Simulation summary

formula & space group & functional & remark & computed bandgap energy [eV] & experiment \\
\hline
MgSmSn & I4/mmm, No. 139 & r²SCAN & 4f levels left out & 0.00 & - \\
PdIn7V7O28(SO4) & P1 & r2SCANh & - & 2.09 & - \\
LaRu$_3$Th$_2$ & P2/c, No. 13 & r²SCAN & - & 0.00 & - \\
B$_2$Be$_8$Cl$_5$F$_{17}$ & Pm, No. 6 & HSE & - & 6.38 & - \\
MoTe$_2$ & P$\bar{6}$2c, No. 190 & r²SCAN & - & 1.12 & MoTe2 (2H, P63/mmc): band gap = 0.88 eV (300 K, infrared measurement at ambient conditions) \\
GeSe & R$\bar{3}$m, No. 166 & HSE & - & 0.24 & GeSe (orthorhombic, Pnma): band gap = 1.16 eV \\
Ca5Sn2As6 & Pbam & HSE & - & 0.81 & - \\
SbTe$_2$ & C2/m, No. 12 & r2SCAN+rVV10 & - & 0.44 & - \\
Al$_6$MoRe$_2$ & C222, No. 21 & r²SCAN & - & 0.00 & - \\
BBe$_8$N$_4$O$_6$P & P2$_1$, No. 4 & HSE & - & 6.86 & - \\
Ni2FeTe4 & C2/m & r²SCAN & - & 0.00 & - \\
LuY3Ti4O14 & C2/c & HSE & - & 4.47 & - \\
Bi$_3$Li$_7$Pt$_2$ & P$\bar{3}$m1, No. 164 & HSE & - & 0.00 & - \\
K6Mo2O9 & P-3m1 & HSE & - & 2.83 & - \\
MgN$_4$SiW & R3, No. 146 & HSE & - & 3.92 & - \\
LaO$_9$Ta$_3$ & P6$_3$/m, No. 176 & HSE & - & 5.48 & LaO9Ta3 (perovskite): band gap = 3.87 eV \\
Be$_2$MnP$_2$ & P$\bar{4}$m2, No. 115 & r²SCAN & - & 1.11 & - \\
LaAsO4 & I41/amd & HSE & - & 6.10 & - \\
stannite CdCu$_2$SiTe$_4$ & I$\bar{4}$2m, No. 121 & HSEsol & - & 1.32 & - \\
Al$_6$As$_4$Se$_4$Zn & P$\bar{4}$2$_1$m, No. 113 & G0W0 with spin-orbit coupling & - & 2.78 & - \\
Ca3Cd2O4(OH)F & R-3m & HSE06+D3 & - & 3.92 & - \\
BiLaO$_2$Te & I4mm, No. 107 & evGW0 & - & 1.76 & - \\
AsBiTe$_3$ & P2$_1$/m, No. 11 & HSE & - & 0.88 & - \\
Nb2S & Cmcm & r2SCAN+D4 & - & 0.00 & - \\
AlGaLa$_2$O$_6$ & R$\bar{3}$, No. 148 & evGW0 & - & 7.31 & - \\
K2NiF4-type Ca$_2$O$_4$Si & - & PBE0 & - & 6.90 & - \\
AgMg$_{23}$O$_{48}$TcW$_7$ & P1, No. 1 & r2SCANh & - & 1.50 & - \\
AlGa$_3$O$_6$ & I4$_1$/amd, No. 141 & HSE & - & 3.94 & Al0.5Ga1.5O3 (alloy, monoclinic beta, C2/m): band gap = 5.15 eV (film, XPS energy loss onset) \\
Ni7PtGa16S32 & C2/m & HSE & - & 0.92 & - \\
MgO$_6$PbTe & P$\bar{3}$1c, No. 163 & r2SCAN+rVV10 & - & 1.80 & - \\
Hf$_{15}$IO$_{32}$ & P1, No. 1 & r²SCAN & - & 2.50 & - \\
La$_2$N$_2$S & C2/c, No. 15 & DD-r2SCANH with spin-orbit coupling & - & 1.42 & - \\